Simulation summary

## Ga8 Ru1 Sc2(112) surface (space group P4/mmm)
r²SCAN results
surface energy σ: 1.2 J/m²

## Fe5 Ni2(107) surface (space group I4/mmm)
r²SCAN results
work function φ: 4.8 eV

## C4 Cd3 Mg1 O12 (space group R-3)
r²SCAN+rVV10 results
modulus of rigidity (G): 44 GPa
modulus of elasticity: 118 GPa

## Cd2 Ge1 P4 Sn1 (space group I-4), temperature: 300, carriers: electrons, doping: 19
r²SCAN results
μe (AMSET, 300 K, second-best axis): 2393 cm²/Vs
Fröhlich scattering fraction for electrons in the impurity-free crystal at room temperature: 94 %
intrinsic electron–polar-phonon scattering rate at room temperature: 6.4 per ps
electron mobility at n = 10¹⁹ cm⁻³ and 300 K (AMSET): 909 cm²/Vs
σ (AMSET, ne = 10¹⁹ cm⁻³, T = 300 K): 1456 S/cm
n-type PF_max at room temperature (AMSET, best axis): 10.6 μW/(cm K²)

## stannite Cu2ZnGeS4 (space group I-42m), (110) surface
r²SCAN+rVV10 results
remark: may be polar
surface energy σ: 0.8 J/m²

## La1 Mg2 (space group P63/mmc)
r²SCAN results
E_form: -0.1 eV per atom

## Be1 Ge1 Nb2 (space group Amm2)
r²SCAN results
theoretical band gap Eg: 0.0 eV

## Ti4BeN2 (space group Cmcm)
r²SCAN results
modulus of rigidity (G): 142 GPa
modulus of elasticity: 343 GPa

## Cl24 Re1 Rh7 Se36 (space group P1)
r²SCAN+rVV10 results
cell volume per atom: 26 Å³ per atom

## Hf3 O8 Sr2 (space group C2/m), Li_i defect
r²SCAN, against HSE06's band edges results
donor depth below Ec: 0.55 eV
deepest defect transition level, from the nearer of the VBM and CBM: 0.55 eV

## Ga4 Mn3(010) surface (space group C2/m)
r²SCAN results
work function φ: 4.4 eV

## Ag2 Ba1 (space group Imma)
LDA results
cell volume per atom: 25 Å³ per atom
experimental value: volume = 27.99 Å³/atom (293 K, diffraction)